{"compound": "α-strontium aluminate", "experiment": "volume 13.71 Å³/atom (diffraction)", "method": "HSE06", "cell volume per atom [Å3/atom]": 13.8}